Computed values

## YSi2 in P6/mmm, -0.8% uniaxial strain along [0001]
AM05 results
density of states within about 0.2 eV of the Fermi energy: 0.578 states/eV per atom
average Fermi velocity: 7.028 10⁵ m/s

## rhombohedral AuGaS2 in R-3m, no. 166
SG4 results
remark: without LO-TO splitting
highest phonon wavenumber at q = 0 (without LO–TO splitting): 442 cm⁻¹

## tetragonal MoRh6Si in P4/mmm, no. 123
PET-OMAD-S (machine-learned potential) results
min. optical phonon freq. at Γ (imag. as negative): 92.00 cm⁻¹

## Lu2CuAl3 in P3m1, on the lattice of Y2CuAl3
DFT (PBEsol) results
calculated bandgap energy: 0.0 eV

## cubic MnFe2Si in Fm-3m, no. 225, +1.6% biaxial strain in the (110) plane
r2SCAN meta-GGA results
density of states within about 0.2 eV of the Fermi energy: 0.937 states/eV per atom
average Fermi velocity: 2.548 10⁵ m/s
spin polarization near E_F: -24.12 %
max. atomic spin moment m_s: 2.234 μB

## hexagonal WC in P-6m2, +2.4% uniaxial strain along [0001]
r2SCAN meta-GGA results
cell volume per atom: 11 Å³ per atom
observed: unstrained WC (P-6m2): volume 10.32 Å³/atom (diffraction)

## monoclinic BaSrBi2O2S3 in Cm, no. 8
HSE06 hybrid DFT results
ΔH_f: -1.6 eV per atom

## monoclinic stannic chloride in C2/c, no. 15, at 3 GPa
PET-MAD-S 1.6+D3(BJ) (machine-learned potential) results
cell volume per atom: 25 Å³ per atom

## rhombohedral CaSrSTe in R3m, no. 160
rSCAN results
cell volume per atom: 30 Å³ per atom

## orthorhombic CN2OS2 in P2_12_12_1, no. 19, at 1 GPa
rVV10 results
remark: without LO-TO splitting
highest phonon wavenumber at q = 0 (without LO–TO splitting): 2138 cm⁻¹

## Rb3Ag3Sb2 in R-3m
r2SCAN meta-GGA results
effective mass of electrons: 0.34 mₑ

## cubic beryllium peroxide in Pa-3, no. 205
PET-OMAD-S (machine-learned potential) results
cell volume per atom: 6 Å³ per atom

## Cd3Zn2Te5 in Imm2
HSE06 hybrid DFT results
remark: doubtful: it includes the strain energy of another functional's geometry
ΔH_f: -0.6 eV per atom

## Heusler MnCo2Ge, +0.8% uniaxial strain along [111]
LAK results
total magnetic moment per atom: 1.3 Bohr magnetons per atom
observed: unstrained MnCo2Ge (Fm-3m): saturation moment per atom 1.278 μB (saturation magnetisation)

## Y3Ag in P4/mmm
HSE06 hybrid DFT results
calculated bandgap energy: 0.0 eV

## trigonal RbCdSbCl6 in P312, no. 149
DFT (PBEsol) results
ΔH_f: -1.3 eV per atom

## trigonal W2Ti4C5Si in P3m1, no. 156, on the lattice of W2Mo4C5Si
r2SCAN meta-GGA results
density of states within about 0.4 eV of the Fermi energy: 0.482 states/eV per atom

## trigonal In2Ga6Se7S in P3m1, no. 156
r²SCAN-L results
calculated E_g^dir: 1.039 eV

## tetragonal ZrNi2As2 in I4/mmm, no. 139
MACE-MPA-0 (machine-learned potential) results
remark: doubtful: it relaxed to a cell whose proportions differ from the given one's by over 8%
ΔH_f: -0.5 eV per atom

## tetragonal AgZn2InSe4 in I-42m, no. 121
AM05 results
min. optical phonon freq. at Γ (imag. as negative): 48.90 cm⁻¹

## tetragonal Sc2HfGa5 in I4mm, no. 107
DFT-LDA results
ΔH_f: -0.6 eV per atom

## hexagonal Ta2VN3 in P6_3/mmc, no. 194
PET-MAD-S 1.6 (machine-learned potential) results
min. optical phonon freq. at Γ (imag. as negative): 75.59 cm⁻¹

## MgZnSe2 in Cm
r²SCAN+D3(BJ)-ATM results
calculated bandgap energy: 2.5 eV

## tetragonal RbMgAgTe2 in I-4m2, no. 119
GW (G₀W₀@PBE) results
calculated bandgap energy: 2.4 eV